ZrV2H4 [I41/a] by GGA-PBE => volume 8.4 Å³/atom
LaLuO₃ [C2/m, monoclinic] by r²SCAN => volume 14.7 Å³/atom
RuAg₄ [P1̄, triclinic] by LDA (remark: not the ground state) => volume 15.6 Å³/atom
β-tin Si [I41/amd] by PET-OMat-S (machine-learned potential) => volume 15.3 Å³/atom; vs observed: Si (Fd-3m): volume = 20.02 Å³/atom (298 K, diffraction)
MgPb3Zn2Te6 [P3m1] by rSCAN => volume 37.3 Å³/atom
ZrIr4Zn [F-43m], at 3 GPa by LDA => volume 15.7 Å³/atom
PbSb2O6-type CaSb₂O₆ [P3̄1m, trigonal], +0.75% uniaxial strain along [1-100] by SevenNet-0 (machine-learned potential) => volume 13.9 Å³/atom; vs observed: unstrained CaSb2O6 (P-31m): volume = 13.27 Å³/atom (294 K, diffraction)
vacancy-ordered double perovskite Cs₂SnCl₆ by MACE-MPA-0 (machine-learned potential) => volume 34.6 Å³/atom; vs observed: volume = 30.97 Å³/atom (diffraction)
ordered Zn₀.₂₅Cd₀.₇₅Se [I4̄2m, tetragonal], -2.4% uniaxial strain along [110] by PBE+D3(BJ) => volume 23.4 Å³/atom
K₃TeF [Pm3̄m, cubic], +2.4% biaxial strain in the (001) plane by PET-OMat-S (machine-learned potential) => volume 31.4 Å³/atom
ilmenite-type LiNbO₃ by PET-OMAD-S (machine-learned potential) => volume 11.0 Å³/atom; vs observed: volume = 11.26 Å³/atom (diffraction)
ordered Hf₀.₅Zr₀.₅N [P6̄m2, hexagonal] by PET-OMAD-S (machine-learned potential) => volume 11.5 Å³/atom